First-principles data

We ran r2SCAN+D3 on θ-Fe4Al13 [#12] (remark: in its own antiferromagnetic order) and found that its net magnetization is 0.00 Bohr magnetons per atom.

When beta-Mg2Si is calculated with vdW-DF-cx (remark: without LO-TO splitting), the highest Γ-point phonon frequency is 277 cm^-1. When it is measured, the highest zone-centre phonon is 266.9 cm⁻¹ (300 K, infrared-active TO mode).

When tetragonal CeVO4 [#141] is calculated with MS2, the spin moment of cerium is 0.88 μ_B.

We ran r2SCAN+D4 on rock salt RbH and found that its a-axis lattice constant is 5.957 Å. In experiments on it, a = 6.04 Å (NaCl type (B1)).

When 2H-SnS2 [#164] is calculated with PBE+D3, the a-axis lattice constant is 3.669 Å and the unit-cell parameter c is 5.806 Å. Measurements on it find a = 3.65, c = 5.9 Å (1T layered).

When zinc blende GaP [#216] is calculated with vdW-DF-cx, the c33 is 131 GPa, the c44 is 65.9 GPa and the c66 is 65.9 GPa. When it is measured, the C44 is 70.47 GPa (single crystal, 300 K).

When the lead iron oxide PbFe12O19 [#194] is calculated with RPBE, the formation enthalpy is -1.14 eV/atom.

We ran r2SCANh on Fe2CoGa [F-43m] and found that its formation enthalpy is -0.08 eV/atom.

When iridarsenite (IrAs2) is calculated with HSEsol, the computed Eg^dir is 1.70 eV.

When perovskite PrScO3 is calculated with r2SCANh, the formation enthalpy is -3.80 eV/atom.

We ran HSEsol on the cesium erbium zinc selenide CsErZnSe3 [#63] and found that its a-axis lattice constant is 4.086 Å, its unit cell dimension b is 15.815 Å and its unit-cell parameter c is 10.760 Å. Experiment gives it a = 4.117, b = 15.816, c = 10.857 Å (153 K, diffraction, on the paper's own axes).

We ran G0W0@PBE on omeiite (OsAs2) [#58] (on the r2SCAN structure) and found that its computed Eg^dir is 1.18 eV.